Simulation summary

According to r2SCAN, V6Cr6Ge3Si (Pa-3, #205) has a net magnetic moment of 0.08 μB per atom. According to r2SCAN+U, RhWO4 (Cmmm, #65) has a calculated least direct gap of 0.28 eV. According to r2SCAN, MoSi (P-6m2, #187) has a volume of 14.8 Å³ per atom. When AlNbO4 (C2/m) is measured, the thermal conductivity is 2 W/(m K) (polycrystal, 90.6% dense, 298 K, laser flash with DSC heat capacity). According to Boltzmann equation in r2SCAN, monoclinic AlNbO4 (C2/m) has a share of the lattice thermal conductivity that is tunnelling between modes at 300 K by the Boltzmann equation in r2SCAN of 2.35 %, a ratio of the best direction's lattice thermal conductivity to the worst's at 300 K by the Boltzmann equation in r2SCAN of 1.44, a lattice thermal conductivity in its worst direction at 300 K by the Boltzmann equation in r2SCAN of 14.72 W/(m K), a mean width of the phonons, as a share of their frequency, at 300 K by the Boltzmann equation in r2SCAN of 1.32 % and a mean lattice thermal conductivity at 300 K by the Boltzmann equation in r2SCAN of 17.06 W/(m K). According to perturbation theory (r2SCAN), Ag3Sn2Ge3P6 (I-43m, #217) (temperature: 900, bands: hse06, carriers: electrons, doping: 19) has an electronic permittivity, as AMSET was given it of 21.7. According to r2SCAN+U, of the electrons alone, at long wavelengths, V2Mo2O11 (P1, #1) has a birefringence of 0.550 and a refractive index of 2.321. At the r2SCAN level, Y2GaSiI2 (P3m1, #156) shows a net magnetic moment of 0.00 μB per atom. According to HSE06, TmWB4 (Pbam, #55) has a density of 10.65 g/cm³ and an energy above competing phases of -59 meV/atom. According to r2SCAN+rVV10, CaAl2Si2-type BaCd2As2 has a bulk modulus of 53 GPa. At the strained cells' stresses (r2SCAN) level, Ag2AlBSe4 (I-4, #82) shows a longitudinal modulus, as AMSET was given it of 92 GPa. According to r2SCAN, Zr2TiIr3BiSb2 (I-4m2) has a shear modulus of 67 GPa and a Young's modulus of 176 GPa. At the r2SCAN+rVV10 level, Tl2PdAs4Se6S2 (P-1, #2) (temperature: 300) shows a lattice thermal conductivity along c at 300 K by the Boltzmann equation in r2SCAN of 0.28 W/(m K).